| compound | symmetry | system | functional | remark | result | experimental value |
|---|---|---|---|---|---|---|
| defect chalcopyrite Ga2HgS4 | - | - | PET-OMat-S (machine-learned potential) | - | volume 23.7 Å³/atom | volume = 22.21 Å³/atom (diffraction) |
| ZrSSe | P3m1 | +2.4% uniaxial strain along [11-20] | PBE+D3(BJ) | - | lowest optical phonon at the zone centre (negative if imaginary) 112.5 cm⁻¹ | - |
| Bi3Ba4 | #220 | (111) biaxial strain, ε = +0.75% | DFT (r2SCAN) | - | volume 43.7 Å³/atom | unstrained Bi3Ba4 (I-43d): volume = 41.94 Å³/atom (diffraction) |
| Al6N3PAs2 | #8 | - | PBE+D3(BJ) | doubtful: so small a gap may close between the k-points | theoretical band gap 0.06 eV | - |
| NiCo3Si4 | #146 | under 8 GPa | SevenNet-l3i5 (machine-learned potential) | - | volume 10.6 Å³/atom | - |
| CoWSi2 | #123 | - | DFT (PBE) | doubtful | mean Fermi velocity 3.679 10⁵ m/s | - |
| Pb3C2Ge | #119 | - | DFT (r2SCAN) | - | volume 22.8 Å³/atom | - |
| Cd2SSe | #166 | (0001) biaxial strain, ε = -0.8% | PET-OMat-S (machine-learned potential) | - | energy relative to the unstrained cell 1.022 meV/atom; mean in-plane stress, positive in tension -0.932 GPa | - |
| Zn2HgCd3Te6 | #156 | under 6 GPa | PET-MAD-S 1.6 (machine-learned potential) | - | volume 29.4 Å³/atom | - |
| GeSc2TiO6 | R3 | +2% biaxial strain in the (0001) plane | DFT (r2SCAN) | doubtful | hole mass (harmonic mean over directions) 5.309 m_e | - |
| CdSnO2 | Imma | - | DFT (LDA) | - | theoretical band gap 0.39 eV | - |
| TiO2 | Fm-3m | on the lattice of HfO2 | hybrid DFT (HSE06) | - | theoretical smallest direct gap 2.836 eV | unstrained TiO2 (anatase, I41/amd): smallest direct gap = 3.5 eV |
| InPtK | #216 | - | RPBE | - | density of states within about 0.2 eV of the Fermi level 0.465 states/eV per atom; mean Fermi velocity 4.492 10⁵ m/s | - |
| Cr2AsBr | P3m1 | at 4 GPa | rVV10 | - | volume 19.4 Å³/atom | - |
| Zn2SSe | P3m1 | - | PET-OMat-S (machine-learned potential) | - | volume 21.9 Å³/atom | - |
| Mo2Re2S5Se3 | - | freestanding sheet | revPBE | doubtful | electron affinity 3.98 eV | - |
| rock-salt LaO | Fm-3m | - | r²SCAN+D3(BJ) | - | density of states within about 0.2 eV of the Fermi level 0.484 states/eV per atom; mean Fermi velocity 7.293 10⁵ m/s | - |
| In5Ag4Au3 | #8 | - | SevenNet-0 (machine-learned potential) | - | formation energy -0.09 eV/atom | - |
| CdHgS2 | P-4m2 | -1% uniaxial strain along [110] | DFT (PBEsol) | without LO-TO splitting | highest zone-center phonon 280 cm-1 | - |
| Ga2YN3 | #71 | - | WC | - | formation energy -0.64 eV/atom | - |
| PbBaO3 | #221 | with the lattice vectors of BaMoO3 | PBE+U | doubtful | density of states within about 0.2 eV of the Fermi level 0.038 states/eV per atom | - |
| Rh2Th | #194 | under 3 GPa | DFT (r2SCAN) | - | lowest optical phonon at the zone centre (negative if imaginary) 63.29 cm⁻¹ | - |
| NbS2 | #164 | - | GFN1-xTB (tight binding) | - | density of states within about 0.2 eV of the Fermi level 1.106 states/eV per atom; mean Fermi velocity 2.088 10⁵ m/s | - |
| Sb2CoNiO6 | P4mm | - | DFT (PBEsol) | - | magnetic moment 0.10 μB/atom | - |
| MoCrO6 | - | freestanding sheet, isotropic in-plane strain of -1% | hybrid DFT (HSE06) | - | theoretical band gap 2.45 eV | - |
| Cu2AgCo2 | #166 | (0001) biaxial strain, ε = +2.4% | DFT (r2SCAN) | - | magnetic moment 0.73 μB/atom | - |
| AlGaAs2 | P3m1 | on the lattice of AlGaP2 | DFT (LDA) | - | hole mass (harmonic mean over directions) 0.235 m_e | - |
| Sn2SeTe | #166 | - | DFT (PBE) | - | formation energy -0.35 eV/atom | - |
| Sr2FeMnO6 | Fm-3m | - | PET-OMat-S (machine-learned potential) | - | longitudinal speed of sound in a polycrystal 6.562 km/s; transverse speed of sound in a polycrystal 3.870 km/s; elastic Debye temperature 559.0 K | - |
| MoNaSO | #160 | (0001) biaxial strain, ε = +1% | DFT (r2SCAN) | - | strain normal to the (0001) plane -0.715 % | - |
| fluorite-type MgF2 | - | - | GW (G₀W₀@PBE) | - | theoretical band gap 10.44 eV | MgF2 (P42/mnm): band gap = 12.4 eV (reflectance) |
| Sn6CuTi10 | #162 | [1-100], [11-20] shear strain component = +4.5% | DFT (PBEsol) | - | mean distance to the nearest neighbour 2.640 Å; shortest distance from Sn to its first shell of neighbours 2.704 Å; longest distance from Sn to its first shell of neighbours 3.450 Å | - |